intermetallic CoNiPt<sub>2</sub> [P-6m2, No. 187], cell parameters taken from CoNiCu<sub>2</sub> by SOGGA → magnetic moment 0.70 μB per atom
chromium titanium niobium nitride (CrTiNbN<sub>3</sub>) [P3m1, No. 156], (10-10) in-plane biaxial strain of +0.75% by DFT (PBEsol) → magnetic moment 0.38 μB per atom
MnPtSeS3 [Cm] by TASK → magnetic moment 0.51 μB per atom
intermetallic PuTl<sub>3</sub> [Pm-3m, No. 221], (111) in-plane biaxial strain of +1.5% by hybrid DFT (HSE06) → magnetic moment 0.00 μB per atom
cubic BaFeO3 [Pm-3m], +2.4% uniaxial strain along [111], other dimensions held by SCAN → magnetic moment 0.80 μB per atom [experiment: unstrained BaFeO3 (cubic perovskite, Pm-3m): saturation moment per atom = 0.7 μB (powder, in a saturating field, magnetisation)]
strontium manganese phosphide (SrMnP) [P4/nmm, No. 129], at a pressure of 3 GPa by PBEsol+SOC → magnetic moment 0.51 μB per atom
TaIrCo4 [F-43m] by BLYP → magnetic moment 0.83 μB per atom
calcium ruthenium lead oxide (CaRuPb<sub>2</sub>O<sub>6</sub>) [R-3, No. 148], ε = +4.5% along [1-100], all other strain components zero by DFT (r2SCAN) → magnetic moment 0.20 μB per atom
USiS [P4/nmm, No. 129] by DFT (PBEsol) → magnetic moment 0.55 μB per atom
CrFe2ZnN [P4/mmm] by PBEsol+SOC → magnetic moment 0.63 μB per atom
C<sub>4</sub>H<sub>12</sub>CuN<sub>2</sub>O<sub>4</sub> [P2<sub>1</sub>/c, No. 14], at a pressure of 2 GPa by DD-r2SCANH → magnetic moment 0.04 μB per atom
intermetallic FePd<sub>7</sub> [Fm-3m, No. 225], (110) in-plane biaxial strain of +2.25% by DFT (PBEsol) → magnetic moment 0.65 μB per atom
barium aluminum iron oxide (Ba<sub>2</sub>Al<sub>3</sub>FeO<sub>8</sub>) [P3, No. 143] by hybrid DFT (HSE06) → magnetic moment 0.36 μB per atom
BaYCrNiO5 [P4mm] by vdW-DF → magnetic moment 0.29 μB per atom
chromium tin oxide (CrSnO<sub>2</sub>) [P6<sub>3</sub>/mmc, No. 194], AFM ↑↓↑↓ by hybrid DFT (HSE06) → magnetic moment 0.00 μB per atom
intermetallic Mn<sub>5</sub>Fe<sub>2</sub>Pd<sub>7</sub> [P4/mmm, No. 123] by DFT (PBEsol) (remark: not the ground state) → magnetic moment 2.03 μB per atom
intermetallic FePtAl [P6<sub>3</sub>/mmc, No. 194] by DFT (r2SCAN) → magnetic moment 1.00 μB per atom
intermetallic U<sub>2</sub>Ir<sub>2</sub>Sn [P4/mbm, No. 127] by DFT (LDA) → magnetic moment 0.31 μB per atom
intermetallic Co<sub>2</sub>PtPd [P4/mmm, No. 123], under uniaxial strain of -0.5% in the [001] direction by DFT (PBEsol) → magnetic moment 1.10 μB per atom
chromium platinum selenide (CrPt<sub>3</sub>Se<sub>8</sub>) [C2/m, No. 12] by optB88-vdW → magnetic moment 0.23 μB per atom
intermetallic WIr<sub>2</sub>Co [Ama2, No. 40] by SCAN → magnetic moment 0.30 μB per atom
rubidium rhodium oxide (Rb<sub>3</sub>RhO<sub>4</sub>) [I4/mmm, No. 139], cell parameters taken from Cs<sub>3</sub>RhO<sub>4</sub> by hybrid DFT (HSE06) → magnetic moment 0.25 μB per atom
strontium rhodium oxide (SrRhO<sub>3</sub>) [Imma, No. 74] by DFT (PBEsol) → magnetic moment 0.17 μB per atom
intermetallic Mn<sub>5</sub>Ga [Cmmm, No. 65] by optB86b-vdW → magnetic moment 0.56 μB per atom